Pb6SnPTe6 (P1), long dopant–dopant distance
functional: DFT (LDA)
calculated largest gap near E_F: 0.477 eV
calculated highest occupied to lowest unoccupied eigenvalue gap: 0.000 eV

MgZn2O3 (magnesium zinc oxide) (C222_1), (110)-oriented surface, 8.6 Å thick film
functional: HISS
calculated direct band gap: 3.785 eV
expt.: MgZn2O3 (alloy, P63mc): band gap 3.99 eV (film, optical transmission)

La-Ag-Bi compound La2AgBi (P4/mmm), Cd_Ag, site fraction 1/8
functional: r2SCAN+SOC
substitution energy E_sub: -0.20 eV

Sb6S4Te5, Te_S⁰ (site 1 of 4) in a sheet, 30-site supercell, all Δμ = 0 relative to the elemental phases
functional: DFT-PBEsol
energy of formation: 0.21 eV

Ba2Pd6SiAs(10-10) slab (R-3m), 7.7 Å thick film
functional: DFT-PBEsol
remark: doubtful: the gap is so narrow that the bands may be crossed or inverted
calculated bandgap energy: 0.02 eV

A15 V3Au, Lu_Au, site fraction 1/8
functional: r2SCAN+D3(BJ)
electronic DOS in a window of about ±0.4 eV centered on the Fermi energy: 1.268 states/eV per atom

Ca-Cu-Zn compound Ca3Cu3Zn8 (C2/m), Va_Zn⁰ (5-fold site), 28-site supercell, all Δμ = 0 relative to the elemental phases
functional: optB88-vdW
remark: doubtful: it includes the strain energy of another functional's geometry
energy of formation: 1.16 eV

Mo2GaB (molybdenum gallium boride) (P6_3/mmc), (11-20)-oriented surface, 6.2 Å thick film
functional: DFT-PBEsol
electronic DOS in a window of about ±0.2 eV centered on the Fermi energy: 0.833 states/eV per atom

BeCuGaSe3 (Cm), (010) surface, 3.8 Å film
functional: DFT-PBEsol
surface energy per unit area: 0.38 J/m²

La-Sc-Ga compound LaSc2Ga4 (Immm)
functional: DFT-HSE06
remark: doubtful: it includes the strain energy of another functional's geometry
ΔH_f: -0.70 eV per atom

ordered NiGe0.5Si0.5 (P2_1/m)
functional: DFT-PBEsol
lowest q = 0 optical phonon frequency ν_opt (minus sign if imaginary): 127.1 cm-1

Hf-Pt-Al compound HfPtAl (P-62m), (10-10)-oriented surface, 18.4 Å thick film
functional: DFT-r2SCAN
electronic DOS in a window of about ±0.2 eV centered on the Fermi energy: 0.430 states/eV per atom

CsO (Cmce), (110) surface, 13.3 Å film
functional: MS1
EA: 0.61 eV

Ca2GeP2 (Cmc2_1), Li_i⁰, 30-atom host supercell
functional: DFT-PBEsol
calculated highest occupied to lowest unoccupied eigenvalue gap: 0.000 eV

In3Al2N3As2 (Cm)
functional: vdW-DF-cx
electronic DOS in a window of about ±0.4 eV centered on the Fermi energy: 0.060 states/eV per atom

FrRbMnF6 (francium rubidium manganese fluoride) (F-43m), (110)-oriented surface, 6.3 Å thick film
functional: DFT-r2SCAN
EA: 3.82 eV

HfSnS4 (hafnium tin sulfide) (Imma)
functional: WC
atomic volume: 22.9 A^3/atom

Fe3O4 (Cmcm), V substituting for Fe (site 1 of 2), 1 in 18
functional: DFT-PBEsol
remark: not the ground state; doubtful: the cells may be in different spin or electronic states, so their differences needn't come from the stated change
electronic DOS in a window of about ±0.4 eV centered on the Fermi energy: 0.729 states/eV per atom
spin polarization around the Fermi energy: -71.15 %
M_tot per cell: 56.99 Bohr magnetons
largest on-site spin moment: 3.650 Bohr magnetons

Co2PtSi2 (cobalt platinum silicide) (P4/mbm), (100)-oriented surface, 9.9 Å thick film
functional: DFT-r2SCAN
magnetic moment per atom: 0.23 μB per atom

Zr4C2NO (R-3m), Va_O⁰, 32-site supercell, all Δμ = 0 relative to the elemental phases
functional: DFT-HSE06
remark: doubtful: it includes the strain energy of another functional's geometry
energy of formation: 4.66 eV

HgB2SnO6 (R-3), Va_O⁰, 40-site supercell, all Δμ = 0 relative to the elemental phases
functional: DFT-r2SCAN
energy of formation: 5.11 eV

Mg-Mo-Rh compound MgMoRh2 (P4/mmm), Ca_Mg, site fraction 1/8
functional: DFT-r2SCAN
a-axis lattice constant: 2.874 Å
length of lattice vector c: 7.245 Å
⟨d_NN⟩ (dopant site, 12-fold coordination): 2.845 Å
relative variation of the volume per atom: 1.975 %

Sr2Sc2Bi2S (I4/mmm), neutral S vacancy, 35-atom cell, from the pure elements
functional: PET-OMat-S (machine-learned potential)
energy of formation: 3.65 eV

Nb-V compound Nb8V (I4/mmm), Va_Nb⁰ (14-fold site), supercell size: 27 atoms, chemical potential limit: V-rich
functional: DFT-HSE06
remark: doubtful: it includes the strain energy of another functional's geometry
energy of formation: 3.20 eV